Computed values

TaIrSn (F-43m) by HSE06 -> calculated band gap 1.6 eV [measured: optical gap 2.4 eV (diffuse reflectance)]
CsV$_{2}$F$_{6}$ (#194) by r2SCAN+U -> net magnetic moment 0.0 μB per atom
MnRu$_{3}$P$_{2}$ (#31) by LDA -> density 9.65 g/cm³, states at Fermi level 0.90 per eV per atom
HfZrIr (#139) by r²SCAN -> density 12.33 g/cm³, energy above competing phases 173 meV/atom, cohesive energy 7.03 eV/atom, states at Fermi level 0.69 per eV per atom
Mn$_{2}$FeCl$_{6}$ (#58) by r²SCAN -> net magnetic moment 0.0 μB per atom
CsRb4AgAu4 (P4/mmm) by r²SCAN -> formation energy -0.2 eV per atom
CsI (cesium iodide) (#194) by r²SCAN -> formation energy -1.7 eV per atom [measured: CsI (Pm-3m): formation enthalpy -346.6 kJ/mol (298 K)]
LaAuSi (#194) by r²SCAN -> net magnetic moment 0.0 μB per atom
BaSrSnS$_{4}$ (#40) by PBE -> net magnetic moment 0.0 μB per atom
Ta$_{8}$W$_{3}$Re$_{5}$S$_{2}$ (#99) by r²SCAN -> net magnetic moment 0.0 μB per atom
Th$_{2}$Cu$_{2}$ZnGe (#187) by r²SCAN -> volume 21 Å³ per atom
CuPt-ordered Ga$_{2}$AsP (#160) by r²SCAN -> volume 21 Å³ per atom
K$_{2}$TiS$_{3}$ (#12) by PBE -> formation energy -1.3 eV per atom
Li$_{2}$PdCuH$_{6}$ (#225) by r²SCAN -> density 3.96 g/cm³, energy above competing phases 42 meV/atom, cohesive energy 2.72 eV/atom, states at Fermi level 0.13 per eV per atom
Na$_{4}$Ni$_{2}$Sn$_{5}$O$_{14}$ (#5) by r2SCAN+U -> volume 13 Å³ per atom
RbCa(NH$_{2}$)$_{3}$ (#15) by r²SCAN -> net magnetic moment 0.0 μB per atom